Simulation summary

NiCuAl (space group Imm2, No. 44) was studied in WC, where its mean density of states in a window of roughly ±0.2 eV centred on E<sub>F</sub> equals 0.477 states/eV per atom and its average v<sub>F</sub> equals 6.156 10⁵ m/s.
Within r2SCAN+rVV10, TaNbAsP (space group Imm2) (+1.6% uniaxial strain along [010], other dimensions held) is found to have a mean density of states in a window of roughly ±0.2 eV centred on E<sub>F</sub> of 0.137 states/eV per atom.
TiHfCO (space group R3m, No. 160) (on the lattice of TiHfCN) was studied in LDA, where its mean density of states in a window of roughly ±0.2 eV centred on E<sub>F</sub> equals 0.343 states/eV per atom and its average v<sub>F</sub> equals 5.613 10⁵ m/s.
When Fe (Im-3m) is measured, the shear modulus is 82 GPa (α, 293 K), the Young's modulus is 211 GPa (bcc) and the C11 is 233 GPa (bcc, single crystal, 298 K). Within PBEsol, bcc Fe (started as bcc) is found to have a mean density of states in a window of roughly ±0.2 eV centred on E<sub>F</sub> of 0.938 states/eV per atom, an average v<sub>F</sub> of 4.179 10⁵ m/s, a spin polarisation in the vicinity of the Fermi level of 45.52 %, a Voigt–Reuss–Hill shear modulus of 106.2 GPa, an E<sub>VRH</sub> of 275.9 GPa and a second-order elastic constant C<sub>11</sub> of 331.8 GPa.
Within AM05, bcc K is found to have a mean density of states in a window of roughly ±0.2 eV centred on E<sub>F</sub> of 0.741 states/eV per atom and an average v<sub>F</sub> of 8.457 10⁵ m/s.
SrPd<sub>2</sub>Ga<sub>2</sub> (space group I4/mmm, No. 139) was studied in MS2, where its mean density of states in a window of roughly ±0.2 eV centred on E<sub>F</sub> equals 0.518 states/eV per atom.
Ta (space group Im-3m, No. 229) was studied in optB88-vdW, where its mean density of states in a window of roughly ±0.2 eV centred on E<sub>F</sub> equals 1.360 states/eV per atom and its average v<sub>F</sub> equals 5.993 10⁵ m/s.
Experimentally, BiFeO3 (R3c) has an ordered moment of 3.9 μB (for Fe, give or take 0.2, including the spin that spreads onto neighbouring oxygen, at 5 K, by inelastic neutron scattering, on a single crystal). BiFeO3 (space group Pm-3m) was studied in PBEsol, where its mean density of states in a window of roughly ±0.2 eV centred on E<sub>F</sub> equals 0.521 states/eV per atom, its spin polarisation in the vicinity of the Fermi level equals -61.90 % and its maximum local spin moment equals 2.460 μB.
Within LDA, WC-type NbN (-2.4% biaxial strain in the (10-10) plane) is found to have a mean density of states in a window of roughly ±0.2 eV centred on E<sub>F</sub> of 0.128 states/eV per atom, an E<sub>strain</sub> of 31.64 meV atom⁻¹ and a mean biaxial stress (tension positive) of -20.24 GPa.
Within PBE+SOC, Ti<sub>2</sub>CdSi (space group Pmmm, No. 47) is found to have a mean density of states in a window of roughly ±0.2 eV centred on E<sub>F</sub> of 0.904 states/eV per atom and an average v<sub>F</sub> of 2.409 10⁵ m/s.
WBiF (space group P-6m2) (at 1 GPa) was studied in LDA, where its mean density of states in a window of roughly ±0.2 eV centred on E<sub>F</sub> equals 1.182 states/eV per atom.
PdH (space group Fm-3m) (+0.8% biaxial strain in the (001) plane) was studied in PBEsol, where its mean density of states in a window of roughly ±0.2 eV centred on E<sub>F</sub> equals 0.235 states/eV per atom, its average v<sub>F</sub> equals 7.709 10⁵ m/s, its E<sub>strain</sub> equals 0.415 meV atom⁻¹ and its mean biaxial stress (tension positive) equals 1.065 GPa.
Fe2Pt3Pd3 (space group P4mm) (on the lattice of Fe2Pt3Ni3) was studied in PBE, where its mean density of states in a window of roughly ±0.2 eV centred on E<sub>F</sub> equals 0.949 states/eV per atom, its spin polarisation in the vicinity of the Fermi level equals -43.60 % and its maximum local spin moment equals 3.059 μB.
CrPtSe4 (space group P2/m) was studied in rev-vdW-DF2, where its mean density of states in a window of roughly ±0.2 eV centred on E<sub>F</sub> equals 0.435 states/eV per atom, its spin polarisation in the vicinity of the Fermi level equals 32.67 % and its maximum local spin moment equals 2.675 μB.
Within PBE+rVV10L, SrRuS<sub>3</sub> (space group Imma, No. 74) is found to have a mean density of states in a window of roughly ±0.2 eV centred on E<sub>F</sub> of 0.770 states/eV per atom, a spin polarisation in the vicinity of the Fermi level of -33.31 % and a maximum local spin moment of 1.027 μB.
Within SCAN, SiTa (space group I-4m2, No. 119) is found to have a mean density of states in a window of roughly ±0.2 eV centred on E<sub>F</sub> of 0.471 states/eV per atom.